Simulation summary

Calculations on KNbO3 in Pm-3m (-1% biaxial strain in the (001) plane) with MACE-MPA-0 (machine-learned potential) (remark: without LO-TO splitting) yield a highest-frequency Γ mode without LO–TO splitting of 469 cm-1. In the lab, unstrained KNbO3 (cubic, Pm-3m) shows a highest zone-centre phonon of 815 cm⁻¹ (1180 K, LO3 mode, IR reflectance).
Calculations on cubic mercury telluride in F-43m with r2SCAN (remark: without LO-TO splitting) yield a highest-frequency Γ mode without LO–TO splitting of 101 cm-1. Experiment gives HgTe (zinc blende, F-43m) a highest zone-centre phonon of 116 cm⁻¹ (film, 1.5 K, resonant Raman scattering).
Calculations on TaNbP2 in Imm2 (-1.2% biaxial strain in the (010) plane) with SevenNet-0 (machine-learned potential) (remark: without LO-TO splitting) yield a highest-frequency Γ mode without LO–TO splitting of 324 cm-1.
With SevenNet-0+D3(BJ) (machine-learned potential), we obtain for MoCrS4 in P-6m2 (+1.2% equibiaxial strain in (0001)) (remark: without LO-TO splitting) a highest-frequency Γ mode without LO–TO splitting of 421 cm-1.
Calculations on Heusler MnNi2Ge in Fm-3m with r2SCAN (remark: without LO-TO splitting) yield a highest-frequency Γ mode without LO–TO splitting of 252 cm-1.
Calculations on InGaAlN3 in P3m1 with SevenNet-l3i5 (machine-learned potential) (remark: without LO-TO splitting) yield a highest-frequency Γ mode without LO–TO splitting of 762 cm-1.
With PET-OMAD-S (machine-learned potential), we obtain for NiAs-type titanium monosulfide (under biaxial strain of +2.25% in the (0001) plane, other dimensions fixed) (remark: without LO-TO splitting) a highest-frequency Γ mode without LO–TO splitting of 326 cm-1.
Calculations on Zn3S2Te in I-4m2 (-1.5% equibiaxial strain in (001)) with r2SCAN (remark: without LO-TO splitting) yield a highest-frequency Γ mode without LO–TO splitting of 314 cm-1.
Calculations on LuF3 in Pm-3m (on the lattice of ScF3) with PBE (remark: without LO-TO splitting) yield a highest-frequency Γ mode without LO–TO splitting of 588 cm-1. As measured, unstrained LuF3 (Pnma) has a highest zone-centre phonon of 528 cm⁻¹ (295 K, polarized Raman).
With MACE-MPA-0 (machine-learned potential), we obtain for indium monoselenide (InSe) in I4/mcm (remark: without LO-TO splitting) a highest-frequency Γ mode without LO–TO splitting of 220 cm-1. Experimentally, InSe (γ (3R), R3m) has a highest zone-centre phonon of 225 cm⁻¹ (single crystal, A1 nonpolar mode, Raman scattering).
With PBEsol, we obtain for GaAlAsSb in R3m (remark: without LO-TO splitting) a highest-frequency Γ mode without LO–TO splitting of 323 cm-1.
Calculations on SnSi2Ge3 in I-4m2 (+2% equibiaxial strain in (001)) with PET-OMat-S (machine-learned potential) (remark: without LO-TO splitting) yield a highest-frequency Γ mode without LO–TO splitting of 359 cm-1.
With MACE-MPA-0 (machine-learned potential), we obtain for AgCuPdSn in F-43m (remark: without LO-TO splitting) a highest-frequency Γ mode without LO–TO splitting of 152 cm-1.
Calculations on Na2La2Sn3O10 in I4/mmm with SevenNet-l3i5+D3(BJ) (machine-learned potential) (remark: without LO-TO splitting) yield a highest-frequency Γ mode without LO–TO splitting of 766 cm-1.
Calculations on Li2SbNbO6 in R-3 with vdW-DF-C09 (remark: without LO-TO splitting) yield a highest-frequency Γ mode without LO–TO splitting of 804 cm-1.
With PET-OMAD-S (machine-learned potential), we obtain for diplatinum silicide (Pt2Si) in I4/mmm (-0.5% equibiaxial strain in (001)) (remark: without LO-TO splitting) a highest-frequency Γ mode without LO–TO splitting of 331 cm-1.